VGe₂Sb in R3m, no. 160
functional: GGA-PBEsol
average volume per atom: 19.2 Å³/atom

Mo₄SSeTe₆ in Pm, no. 6, two-dimensional crystal, 2-layer-thick film
functional: r²SCAN
remark: doubtful
electron work function: 4.87 eV

ordered AlSe₀.₅S₀.₅ in P6₃mc, no. 186, two-dimensional crystal, 3-layer-thick film
functional: HSE06@PBE
remark: doubtful
electron affinity (EA): 4.03 eV

hexagonal GaP, (112̄0) slab, t_film = 7.8 Å
functional: GGA-PBE
γ_surf: 0.65 J m-2
measured: GaP (F-43m): surface energy = 1.5 J/m² (single crystal, (110) face, indentation bend fracture)

B1 TiC, (110) slab, t_film = 7.7 Å
functional: GGA-PBE
γ_surf: 3.61 J m-2
measured: TiC (Fm-3m): mean surface energy = 1.19 J/m² (polycrystal)

BP in P6₃/mmc, no. 194, two-dimensional crystal, 5-layer-thick film
functional: LDA
remark: doubtful
electron work function: 5.35 eV

TiMoSi₂ in P2₁/m, no. 11
functional: PET-OMat-S (machine-learned potential)
remark: doubtful: it relaxed to a cell whose proportions differ from the given one's by over 8%
formation energy from the elements: -0.53 eV atom⁻¹

InGa₂AlP₃Sb in Pm, no. 6
functional: GGA-PBEsol
average volume per atom: 23.4 Å³/atom

VO₂, (100)-cut slab, ≈9-Å-thick layer
functional: AM05
magnetization M: 0.33 μB per atom

BiSbSTe₂ in R3m, no. 160, two-dimensional crystal, 3-layer-thick film
functional: r²SCAN+D3(BJ)
remark: doubtful
electron affinity (EA): 3.93 eV

TaMoN₂ in P3, no. 143
functional: r²SCAN
electronic density of states near the Fermi level (within about 0.4 eV): 0.499 states/eV per atom

α-cristobalite SiO2 in P41212
functional: revPBE
remark: doubtful: it includes the strain energy of another functional's geometry
formation energy from the elements: -2.45 eV atom⁻¹
measured: formation enthalpy = -908.3 kJ/mol (298 K)

ordered Cd₀.₂₅Zn₀.₇₅O in P3m1, no. 156, Li_Zn (site 2 of 3), 1 out of 12
functional: RPBE
remark: doubtful: it includes the strain energy of another functional's geometry
energy of substitution: 0.62 eV

RhCo in P6̄m2, no. 187, (112̄0) slab, t_film = 4.0 Å
functional: GGA-PBE
mean nearest-neighbour distance: 2.410 angstrom
slab thickness between the outermost nuclei: 2.611 angstrom
shortest interatomic distance: 2.246 angstrom

Al₂NP in P3m1, no. 156, V_P[0], (0001) biaxial strain ε = -2% (indexed on the ordered crystal's axes), 36 atoms per cell, elemental reference states
functional: r²SCAN
remark: doubtful: it includes the strain energy of another functional's geometry
formation energy: 0.96 eV

WMoSSe3 in Cm, sheet, 2 layers
functional: PBE+D3(BJ)
remark: doubtful
electron affinity (EA): 4.20 eV

ZrSSe in Imma, no. 74, (110) slab, t_film = 5.3 Å
functional: HSE06@PBE
theoretical E_g (direct): 2.350 eV

Ru₂ZnSi in P4/mmm, no. 123, (110) slab, t_film = 8.2 Å
functional: GGA-PBEsol
electronic density of states near the Fermi level (within about 0.2 eV): 1.033 states/eV per atom

wurtzite ZnS in P6₃mc, no. 186, (112̄0) slab, t_film = 7.6 Å
functional: HSE06@PBE
theoretical band-gap energy: 3.94 eV
measured: bulk ZnS (2H, P63mc): band gap = 3.91 eV (2 K, gap at Gamma)

ordered WS₁.₅Se₀.₅ in P2/m, no. 10, two-dimensional crystal, 2-layer-thick film
functional: LDA
remark: doubtful
conduction-band effective mass: 0.65 m_e

ordered Mg₀.₇₅Zn₀.₂₅O in P4̄3m, no. 215
functional: GGA-PBEsol
mass density: 3.533 g/cc
mean nearest-neighbour distance: 1.975 angstrom
cell parameter a: 4.564 angstrom
avg. distance from Zn to its 4 NNs: 1.987 angstrom
avg. distance from Mg to its 4 NNs: 1.973 angstrom

AlTaO₄ in I4₁md, no. 109
functional: r²SCAN
cell parameter a: 6.470 angstrom
lattice parameter c: 5.920 angstrom
mass density: 7.287 g/cc
mean nearest-neighbour distance: 1.906 angstrom
shortest interatomic distance: 1.884 angstrom
measured: AlTaO4 (alumotantite, Pbcn): density = 7.47 g/cm³

2H-WSSe, two-dimensional crystal, 3-layer-thick film
functional: r²SCAN+D3(BJ)
conduction-band effective mass: 0.33 m_e

F4 Lu1 Rb1 in R-3m, substitutional K on the Rb site, 1-in-4 replacement
functional: GGA-PBEsol
cell parameter a: 3.887 angstrom
lattice parameter c: 21.47 angstrom
mean distance between the dopant and its 6 nearest neighbours: 2.631 angstrom
ΔV/V (per-atom volumes): -1.506 %